{"formula": "Ta₂VCN₂", "sg": "Cm", "xc": "PET-MAD-S 1.6 (machine-learned potential)", "formation energy from the elements [eV atom⁻¹]": -1.1}
{"formula": "Hf₄PtZn", "sg": "Cmmm", "xc": "BLYP", "formation energy from the elements [eV atom⁻¹]": -0.5}
{"formula": "LaPdGaAl", "sg": "R3m", "xc": "HSE06", "remark": "doubtful: it includes the strain energy of another functional's geometry", "formation energy from the elements [eV atom⁻¹]": -0.8}
{"formula": "LaBi₂O₄Br", "sg": "P4/mmm", "xc": "r2SCAN", "formation energy from the elements [eV atom⁻¹]": -2.1}
{"formula": "LaIrAl3", "sg": "I4mm", "xc": "N12", "formation energy from the elements [eV atom⁻¹]": -0.7}
{"formula": "Cu₂TeS", "sg": "Cmc2₁", "xc": "PBEsol", "formation energy from the elements [eV atom⁻¹]": 0.0}
{"formula": "Hg₂OTe", "sg": "I4̄2d", "xc": "r2SCAN+D3(BJ)", "formation energy from the elements [eV atom⁻¹]": -0.2}
{"formula": "W₇Ru", "sg": "C2/m", "xc": "AM05", "remark": "doubtful: it includes the strain energy of another functional's geometry", "formation energy from the elements [eV atom⁻¹]": 0.1}
{"formula": "Hf₄AuN₂S", "sg": "P6̄m2", "xc": "r2SCAN+SOC", "formation energy from the elements [eV atom⁻¹]": -1.4}
{"formula": "HfZr₂Se₃Te₃", "sg": "Cm", "xc": "r2SCAN+rVV10", "formation energy from the elements [eV atom⁻¹]": -1.3}
{"formula": "Au2Pd2In", "sg": "C2/m", "xc": "PBEsol", "formation energy from the elements [eV atom⁻¹]": -0.3}
{"formula": "HfGaAl₂", "sg": "I4/mmm", "xc": "r2SCAN-L", "formation energy from the elements [eV atom⁻¹]": -0.4}
{"formula": "YNiHgSn₂", "sg": "I4̄m2", "xc": "SevenNet-l3i5 (machine-learned potential)", "formation energy from the elements [eV atom⁻¹]": -0.2}
{"formula": "GaAl2N2Sb", "sg": "P21", "xc": "PBEsol", "formation energy from the elements [eV atom⁻¹]": -0.6}
{"formula": "NaSrHgBi", "sg": "F-43m", "xc": "r2SCAN", "formation energy from the elements [eV atom⁻¹]": -0.7}
{"formula": "Cd₂MgSeTe₂", "sg": "Cm", "xc": "PBEsol", "formation energy from the elements [eV atom⁻¹]": -0.6}
{"formula": "YNi₃Zn₂", "sg": "P6/mmm", "xc": "r2SCAN+rVV10", "formation energy from the elements [eV atom⁻¹]": -0.4}
{"formula": "Pb₂SiGe₃", "sg": "P3m1", "xc": "PBEsol", "formation energy from the elements [eV atom⁻¹]": 0.3}
{"formula": "TiOs₂Pb", "sg": "Fm3̄m", "xc": "PBEsol", "formation energy from the elements [eV atom⁻¹]": 0.2}
{"formula": "Te₄Sb₃AsSe₂", "sg": "Cm", "xc": "r2SCAN+D4+SOC", "formation energy from the elements [eV atom⁻¹]": -0.1}
{"formula": "CsSrBiBr₆", "sg": "P312", "xc": "PBEsol+D3(BJ)", "remark": "doubtful: it includes the strain energy of another functional's geometry", "formation energy from the elements [eV atom⁻¹]": -1.7}
{"formula": "Mg2PbGeP2As2", "sg": "C2", "xc": "PET-MAD-S 1.6+D3(BJ) (machine-learned potential)", "formation energy from the elements [eV atom⁻¹]": -0.3}
{"formula": "IrGe", "sg": "Pnma", "xc": "RPA@r2SCAN", "formation energy from the elements [eV atom⁻¹]": -0.3, "measured": "formation enthalpy = -0.343 eV per atom (by direct synthesis calorimetry)"}
{"formula": "TaNbMoRh", "sg": "P4mm", "xc": "HSE06", "formation energy from the elements [eV atom⁻¹]": -0.4}